Crystal & Space group & Case & Functional & Remark & Volume per atom [Å3/atom] & lab value \\
\hline
FeCo$_{5}$Li$_{2}$ & I4/mmm, no. 139 & uniaxial [100] strain of -0.8% & DFT (PBEsol) & - & 10.8 & - \\
Sr3Ta2TiO9 & P-3m1 & - & PBEsol+D3(BJ)-ATM & - & 12.4 & - \\
CuAlSTe & C2, no. 5 & - & MACE-MPA-0 (machine-learned potential) & - & 23.3 & - \\
CsNa$_{2}$TaSe$_{3}$S & Cm, no. 8 & - & DFT (PBEsol) & - & 31.2 & - \\
Ba$_{3}$Sc$_{2}$Cu$_{2}$O$_{5}$S$_{2}$ & I4/mmm, no. 139 & - & r2SCAN meta-GGA & - & 16.7 & - \\
Pb$_{2}$SnHg$_{2}$Te$_{5}$ & R3m, no. 160 & - & SevenNet-l3i5 (machine-learned potential) & - & 32.4 & - \\
ZrSe$_{3}$ & Cmcm, no. 63 & -3% biaxial strain parallel to (010) & r2SCAN+D3(BJ) & - & 23.2 & unstrained ZrSe3 (P21/m): volume 23.74 Å³/atom (diffraction) \\
In$_{5}$P$_{2}$As$_{2}$Sb & R3m, no. 160 & - & DFT (PBEsol) & - & 28.3 & - \\
AlInSi$_{2}$S$_{6}$ & P312, no. 149 & - & r2SCAN+D3(BJ) & - & 20.6 & - \\
SrCuO6I & P-31c & - & r2SCAN meta-GGA & - & 13.7 & - \\
Pb$_{2}$S$_{3}$ & P2$_{1}$/c, no. 14 & at p = 2 GPa & PET-OMat-S (machine-learned potential) & - & 26.5 & - \\
Rb$_{2}$BaZn$_{2}$S$_{4}$ & C2/m, no. 12 & - & DFT-LDA & - & 26.8 & - \\
ZrPtGe & Pnma, no. 62 & +1% biaxial strain parallel to (001) & PET-OMat-S (machine-learned potential) & - & 17.6 & unstrained ZrPtGe (Pnma): volume 16.91 Å³/atom (295 K, diffraction) \\
Fe$_{5}$Pt$_{3}$ & I-4m2, no. 119 & - & DFT (PBEsol) & - & 12.9 & - \\
C$_{14}$H$_{8}$Se$_{2}$ & Pbca, no. 61 & at p = 4 GPa & r2SCAN+D3(BJ) & - & 9.4 & C14H8Se2 (Pbca) at ambient pressure: volume 11.95 Å³/atom (293 K, diffraction) \\
Ba$_{2}$Pd$_{4}$AuP$_{3}$ & P-4m2, no. 115 & - & DFT (PBEsol) & - & 19.3 & - \\
Ca$_{2}$NCl & R-3m, no. 166 & - & DFT-LDA & - & 17.9 & - \\
Sb3Te4 & R-3m & - & r2SCAN+D3(BJ) & - & 31.9 & - \\
La2Ni3MnGe4 & P-4m2 & - & r2SCAN meta-GGA & - & 17.7 & - \\
RhPd$_{4}$Zn$_{5}$ & P4/mmm, no. 123 & uniaxial [001] strain of +2% & vdW-DF2 & - & 15.8 & - \\
Cu$_{8}$SnGe & P422, no. 89 & uniaxial [110] strain of +0.5% & HSE06 hybrid DFT & - & 14.6 & - \\
ilmenite-type ZnSiO3 & R-3 & - & rigid-ion Morse (force field) & - & 9.1 & ZnSiO3 (C2/c): volume 11.05 Å³/atom (diffraction) \\
HgPb$_{2}$SnS$_{4}$ & Cmmm, no. 65 & - & PET-MAD-S 1.6 (machine-learned potential) & - & 25.0 & - \\
Mn$_{3}$N$_{2}$ & I4/mmm, no. 139 & - & PET-OMat-S (machine-learned potential) & not the ground state & 9.7 & - \\
Pt2NiIrAl6 & P3m1 & - & MACE-MPA-0 (machine-learned potential) & - & 15.7 & - \\
TiMoS$_{2}$Se$_{2}$ & P3m1, no. 156 & uniaxial [11-20] strain of -1.5% & DFT-LDA & - & 18.5 & - \\
Au$_{15}$AgSn$_{4}$ & P4/mmm, no. 123 & - & r2SCAN meta-GGA & - & 18.7 & - \\
FrRbK$_{2}$Cl$_{4}$ & P2/m, no. 10 & - & SCAN+rVV10 & - & 34.5 & - \\
Cd$_{3}$MgSSe$_{3}$ & P3m1, no. 156 & - & r2SCAN meta-GGA & - & 27.3 & - \\
Sc$_{4}$PtNi$_{2}$Al & R-3m, no. 166 & -1.5% biaxial strain parallel to (0001) & SG4 & - & 16.6 & - \\
FeNi$_{5}$ & Pmmm, no. 47 & - & DFT (PBEsol) & - & 10.5 & - \\
Mn$_{2}$C & P6$_{3}$/mmc, no. 194 & - & r2SCAN meta-GGA & - & 8.7 & - \\